Computed values

* trigonal Ag3KSe2 in P-3m1, No. 164: DFT-r2SCAN volume 29.8 Å³ per atom; vs experiment: Ag3KSe2 (C2/m): volume = 23.98 Å³/atom (diffraction)
* BaCaHgF6 in Imm2: r2SCAN+D4 theoretical band gap 3.63 eV
* orthorhombic IrMo2Rh in Pmmm, No. 47: DFT-PBEsol (remark: doubtful) density of states within about 0.2 eV of the Fermi level 0.494 states/eV per atom
* SnSi5 in P3m1, +3% biaxial strain in the (0001) plane, other dimensions held: DFT-r2SCAN mean distance to the nearest neighbour 2.417 Å, shortest distance from Si to its first shell of neighbours 2.361 Å, longest distance from Si to its first shell of neighbours 2.626 Å
* trigonal BaBiMoO6 in P312, No. 149: PBEsol+U density of states within about 0.2 eV of the Fermi level 0.359 states/eV per atom
* In3AlBi4 in P-43m: PET-OMat-S+D3(BJ) (machine-learned potential) bulk modulus 35 GPa
* rhombohedral Al2AsSb in R3m, No. 160: DFT-PBEsol (remark: without LO-TO splitting) highest zone-center phonon 362 cm⁻¹
* monoclinic S5Sb4 in P2_1, No. 4, under 1 GPa: rVV10 (remark: without LO-TO splitting) highest zone-center phonon 325 cm⁻¹
* tetragonal CoNZn3 in P4/mmm, No. 123, +1% [001] uniaxial strain: SCAN+rVV10 magnetic moment 0.17 μB per atom
* tetragonal Ge2Pt2Y in I4/mmm, No. 139: DFT-HSE06 density of states within about 0.2 eV of the Fermi level 0.387 states/eV per atom
* rhombohedral GaSSbSe2 in R3m, No. 160: rVV10 bulk modulus 36 GPa
* monoclinic Cs2S4SnTh in P2/m, No. 10: r2SCAN+SOC theoretical smallest direct gap 1.911 eV
* rhombohedral Al2CaPt in R3m, No. 160: DFT-PBEsol elastic Debye temperature 328.3 K
* pyrite-type N2Si: HSE06+BSE binding energy of the lowest direct exciton 0.442 eV, refractive index at 589 nm with excitons 2.245
* zinc-blende BeO: AM05 mean electronic relative permittivity 3.125, long-wavelength refractive index (mean over directions) 1.768, birefringence (extraordinary less ordinary index) 0.000; vs experiment: BeO (P63mc): electronic permittivity = 2.95 (square of refractive index), size of the birefringence = 0.014 (single crystal); BeO (hexagonal, P63mc): refractive index = 1.72 (at 589 nm)
* monoclinic Mg3O8SiZn3 in C2/m, No. 12: DFT-HSE06 electron effective mass 0.32 electron masses
* monoclinic CuIrRh3 in Cm, No. 8: DFT-PBEsol transverse speed of sound in a polycrystal 3.171 km/s, elastic Debye temperature 444.8 K
* rhombohedral Cd4MgSe5 in R3m, No. 160: vdW-DF-cx hole mass (harmonic mean over directions) 0.214 m_e
* monoclinic HgMoO4 in C2/c, No. 15, biaxial ε_∥ = -2.4%, (100) plane: DFT-r2SCAN lowest optical phonon at the zone centre (negative if imaginary) 66.71 cm⁻¹, mean electronic relative permittivity 5.138, long-wavelength refractive index (mean over directions) 2.267
* Ni2SnSb in R-3m, on the lattice of Au2SnSb: MS-PBEl density of states within about 0.2 eV of the Fermi level 0.717 states/eV per atom, mean Fermi velocity 5.181 10⁵ m/s
* monoclinic Au2BaCaP2 in C2/m, No. 12: DFT-r2SCAN volume 23.1 Å³ per atom
* orthorhombic BaN3V in Cmcm, No. 63: PET-MAD-S 1.6 (machine-learned potential) (remark: without LO-TO splitting) highest zone-center phonon 1166 cm⁻¹
* hexagonal AsLuNi in P6_3/mmc, No. 194: DFT-PBEsol volume 16.8 Å³ per atom
* rhombohedral AlAs4In4Sb in R3m, No. 160: PET-MAD-S 1.6+D3(BJ) (machine-learned potential) lowest optical phonon at the zone centre (negative if imaginary) 29.85 cm⁻¹